Ca2MnMo7NaO32Sr5 in P-4, no. 81; DFT-HSE06; calculated E_gap 2.35 eV
HfAuGa in P-6m2; DFT-r2SCAN; calculated E_gap 0.00 eV
BiO5Re in P-1, no. 2; r2SCAN+rVV10; calculated E_gap 2.52 eV
orthorhombic perovskite O3PbSr; DFT-r2SCAN; calculated E_gap 1.00 eV [experiment: band gap = 1.76 eV (optical)]
Al2O9Y4 in P2_1/c, no. 14; DFT-HSE06; calculated E_gap 6.03 eV
GaLiMgO3 in Cmc2_1, no. 36; r2SCAN+rVV10; calculated E_gap 3.41 eV
BrCd5ClH2S5 in Pmn2_1, no. 31; HSE06+D3; calculated E_gap 2.33 eV
Sr7BeMn16F48 in Cm; DFT-HSE06; calculated E_gap 4.62 eV
Ge2S3 in Pnma; DFT-HSE06; calculated E_gap 0.99 eV
Ag2Al4BiCuO12 in Pmmm, no. 47; DFT-HSE06; calculated E_gap 1.96 eV
O6PbSnTi in Pca2_1, no. 29; r2SCAN+rVV10; calculated E_gap 1.66 eV
Ba2H4Pt in Pmmn, no. 59; r2SCAN+rVV10; calculated E_gap 0.59 eV
C39Nb34Yb6 in I4/m, no. 87; DFT-r2SCAN; calculated E_gap 0.00 eV
Cs3FTe in Pm-3m, no. 221; DFT-HSE06; calculated E_gap 3.16 eV
Cs2F6Te in Fm-3m, no. 225; DFT-HSE06; calculated E_gap 5.42 eV
Be3N4W in I-42m, no. 121; DD-r2SCANH with spin-orbit coupling; calculated E_gap 4.71 eV
AsSe2TlZr2 in P-6m2, no. 187; r2SCAN+rVV10; calculated E_gap 0.00 eV
AlGeO6Sb in P4_2nm, no. 102; DFT-r2SCAN; calculated E_gap 2.77 eV
Ca2ThBrF5 in R-3m; DD-r2SCANH with spin-orbit coupling; calculated E_gap 1.88 eV
CsMgP in P4/nmm, no. 129, start: r²SCAN; GW (G0W0 from r2SCAN); calculated E_gap 2.53 eV
Br2Sr in Pa-3, no. 205; DFT-HSE06; calculated E_gap 5.56 eV
SrTe4Zn3 in I-42m, no. 121; DFT-HSE06; calculated E_gap 1.86 eV
Be2GdHg16LiSe20 in P-4, no. 81; DFT-HSE06; calculated E_gap 0.79 eV
calcium-ferrite-type CaGa2O4 in Pnma, no. 62, start: r²SCAN; GW (G0W0 from r2SCAN); calculated E_gap 5.69 eV